Hf4CN3 in Cmmm, orthorhombic (lattice parameters set to Ti4CN3 values) was studied in DFT-LDA, where its density of electronic states g(E) within roughly 0.2 eV on either side of the Fermi level equals 0.203 states/eV per atom.
FePdCo2 in P4/mmm was studied in GGA-PBEsol, where its density of electronic states g(E) within roughly 0.2 eV on either side of the Fermi level equals 0.900 states/eV per atom, its spin polarisation near the Fermi level equals -68.64 % and its largest atomic spin magnetic moment equals 2.764 μ_B.
Within DFT-LDA, Ag in Fm-3m (remark: doubtful) is found to have a density of electronic states g(E) within roughly 0.2 eV on either side of the Fermi level of 0.252 states/eV per atom.
Within r²SCAN, HfTi3Si4 in Pm (-2% biaxial strain in the (001) plane) is found to have a density of electronic states g(E) within roughly 0.2 eV on either side of the Fermi level of 0.272 states/eV per atom, an elastic strain energy of 12.34 meV atom⁻¹ and an average of the two in-plane principal stresses (tension taken as positive) of -6.296 GPa.
Within PW91, Ru2P3 in P6_3/mmc, hexagonal is found to have a density of electronic states g(E) within roughly 0.2 eV on either side of the Fermi level of 0.625 states/eV per atom.
BaAlGe in P-6m2, hexagonal (+2.25% biaxial (0001) strain at constant perpendicular cell length) was studied in GGA-PBE, where its density of electronic states g(E) within roughly 0.2 eV on either side of the Fermi level equals 0.565 states/eV per atom, its Fermi-surface average of vF equals 4.680 10⁵ m/s, its elastic strain energy equals 10.12 meV atom⁻¹ and its average of the two in-plane principal stresses (tension taken as positive) equals 2.398 GPa.
Within SCAN, fluorite-type Al2Cu in Fm-3m, cubic (+3% biaxial (001) strain at constant perpendicular cell length) is found to have a density of electronic states g(E) within roughly 0.2 eV on either side of the Fermi level of 0.280 states/eV per atom and a Fermi-surface average of vF of 11.62 10⁵ m/s.
Within GGA-PBE, ordered TiSi0.75Ge0.25 in P2/m, monoclinic (uniaxial ε_[100] = +1.5%, ε⊥ = 0) is found to have a density of electronic states g(E) within roughly 0.2 eV on either side of the Fermi level of 0.563 states/eV per atom, an elastic strain energy of 1.192 meV atom⁻¹ and a uniaxial normal stress (compression negative) of 2.288 GPa.
Measurements on Ni (fcc, Fm-3m) find an ordered moment of 0.6 μB (for Ni, 0 K, neutron diffraction). hcp Ni in P63/mmc was studied in GGA-PBEsol, where its density of electronic states g(E) within roughly 0.2 eV on either side of the Fermi level equals 1.980 states/eV per atom, its spin polarisation near the Fermi level equals -83.04 % and its largest atomic spin magnetic moment equals 0.631 μ_B.
Co2NF in R3m, rhombohedral was studied in PBE+U (remark: doubtful), where its density of electronic states g(E) within roughly 0.2 eV on either side of the Fermi level equals 0.321 states/eV per atom and its spin polarisation near the Fermi level equals 49.79 %.
Within GGA-PBEsol, CaS3 in Pmm2 (at 0.5 GPa) (remark: doubtful) is found to have a density of electronic states g(E) within roughly 0.2 eV on either side of the Fermi level of 0.158 states/eV per atom.
Hg2AsI in P3m1, trigonal was studied in r²SCAN, where its density of electronic states g(E) within roughly 0.2 eV on either side of the Fermi level equals 0.281 states/eV per atom and its Fermi-surface average of vF equals 6.815 10⁵ m/s.
Within revPBE, W3Mn in Pm-3n, cubic (remark: doubtful) is found to have a density of electronic states g(E) within roughly 0.2 eV on either side of the Fermi level of 1.093 states/eV per atom.
ordered Ba0.5Ca0.5GaBi in P2/m, monoclinic (-1.2% uniaxial deformation along [100]) was studied in GGA-PBE, where its density of electronic states g(E) within roughly 0.2 eV on either side of the Fermi level equals 0.347 states/eV per atom.
ordered PdGe0.4Si0.6 in C2/m, monoclinic was studied in r²SCAN, where its density of electronic states g(E) within roughly 0.2 eV on either side of the Fermi level equals 0.328 states/eV per atom.
W2CoAl5 in P4/mmm, tetragonal (+1.5% uniaxial deformation along [100]) was studied in LAK, where its density of electronic states g(E) within roughly 0.2 eV on either side of the Fermi level equals 0.262 states/eV per atom, its spin polarisation near the Fermi level equals -62.22 % and its largest atomic spin magnetic moment equals 1.845 μ_B.
Within GGA-PBE, SrAl4 in I4/mmm (-1.5% uniaxial strain along [001]) is found to have a density of electronic states g(E) within roughly 0.2 eV on either side of the Fermi level of 0.252 states/eV per atom, an elastic strain energy of 1.749 meV atom⁻¹ and a uniaxial normal stress (compression negative) of -1.643 GPa.
hafnium ditelluride in P-3m1, trigonal was studied in WC, where its density of electronic states g(E) within roughly 0.2 eV on either side of the Fermi level equals 0.304 states/eV per atom and its Fermi-surface average of vF equals 5.226 10⁵ m/s.
When Mn3Ga (I4/mmm) is measured, the ordered moment is 2 μB (powder, for Mn, neutron diffraction). cubic Mn3Ga in Fm-3m, cubic was studied in vdW-DF-C09 (remark: not the ground state), where its density of electronic states g(E) within roughly 0.2 eV on either side of the Fermi level equals 1.422 states/eV per atom, its Fermi-surface average of vF equals 1.561 10⁵ m/s, its spin polarisation near the Fermi level equals 33.90 % and its largest atomic spin magnetic moment equals 1.171 μ_B.
Fe3Co in Pm-3m, cubic was studied in GGA-PBE, where its density of electronic states g(E) within roughly 0.2 eV on either side of the Fermi level equals 1.293 states/eV per atom, its spin polarisation near the Fermi level equals -66.19 % and its largest atomic spin magnetic moment equals 2.585 μ_B.
Within GGA-PBEsol, RuCo in Cm, monoclinic (-1.5% uniaxial deformation along [001]) is found to have a density of electronic states g(E) within roughly 0.2 eV on either side of the Fermi level of 1.275 states/eV per atom, a spin polarisation near the Fermi level of 0.80 %, a largest atomic spin magnetic moment of 0.603 μ_B, an elastic strain energy of 4.225 meV atom⁻¹ and a uniaxial normal stress (compression negative) of -7.540 GPa.
Within GGA-PBE, CrMoN2 in R-3m, rhombohedral (lattice parameters set to TiMoN2 values) is found to have a density of electronic states g(E) within roughly 0.2 eV on either side of the Fermi level of 0.590 states/eV per atom, a spin polarisation near the Fermi level of 35.86 % and a largest atomic spin magnetic moment of 2.661 μ_B.
Within GGA-PBEsol, titanium monofluoride in P4_2/mmc, tetragonal (under 10 GPa) is found to have a density of electronic states g(E) within roughly 0.2 eV on either side of the Fermi level of 0.979 states/eV per atom and a Fermi-surface average of vF of 2.673 10⁵ m/s.
layered perovskite Sr2RuO4 in I4/mmm was studied in DFT-LDA, where its density of electronic states g(E) within roughly 0.2 eV on either side of the Fermi level equals 0.504 states/eV per atom and its largest atomic spin magnetic moment equals 0.000 μ_B.
Within GGA-PBE, vanadium mononitride in P6_3/mmc, hexagonal is found to have a density of electronic states g(E) within roughly 0.2 eV on either side of the Fermi level of 0.460 states/eV per atom and a Fermi-surface average of vF of 2.762 10⁵ m/s.
Pt4Co2Ge3 in Amm2 (-0.5% biaxial strain in the (001) plane) was studied in GGA-PBE, where its density of electronic states g(E) within roughly 0.2 eV on either side of the Fermi level equals 0.658 states/eV per atom, its spin polarisation near the Fermi level equals -42.21 %, its largest atomic spin magnetic moment equals 0.782 μ_B, its elastic strain energy equals 0.380 meV atom⁻¹ and its average of the two in-plane principal stresses (tension taken as positive) equals -0.712 GPa.
ordered MgSnS0.5Te1.5 in Pmmm, orthorhombic (+4.5% biaxial (001) strain at constant perpendicular cell length) was studied in GGA-PBE, where its density of electronic states g(E) within roughly 0.2 eV on either side of the Fermi level equals 0.089 states/eV per atom.
Within GGA-PBE, NbTi3Si4 in Pmmm (-2.4% biaxial strain in the (001) plane) is found to have a density of electronic states g(E) within roughly 0.2 eV on either side of the Fermi level of 0.506 states/eV per atom.
MgHfHg6 in P-6m2, hexagonal (-2.25% uniaxial deformation along [0001]) was studied in r²SCAN, where its density of electronic states g(E) within roughly 0.2 eV on either side of the Fermi level equals 0.435 states/eV per atom, its elastic strain energy equals 2.131 meV atom⁻¹ and its uniaxial normal stress (compression negative) equals -1.509 GPa.
PbCdSnTe4 in R3m, rhombohedral was studied in rev-vdW-DF2, where its density of electronic states g(E) within roughly 0.2 eV on either side of the Fermi level equals 0.610 states/eV per atom.
Zn3Mn in Pm-3m, cubic was studied in GGA-PBEsol (remark: not the ground state), where its density of electronic states g(E) within roughly 0.2 eV on either side of the Fermi level equals 0.551 states/eV per atom, its Fermi-surface average of vF equals 4.644 10⁵ m/s, its spin polarisation near the Fermi level equals -12.36 %, its polycrystalline shear modulus in the Voigt-Reuss-Hill approximation equals 60.85 GPa, its Young's modulus E in the Hill approximation equals 152.4 GPa and its single-crystal elastic constant C11 equals 154.1 GPa.
Within GGA-PBEsol, Pd3Rh in Pm-3m, cubic is found to have a density of electronic states g(E) within roughly 0.2 eV on either side of the Fermi level of 1.833 states/eV per atom.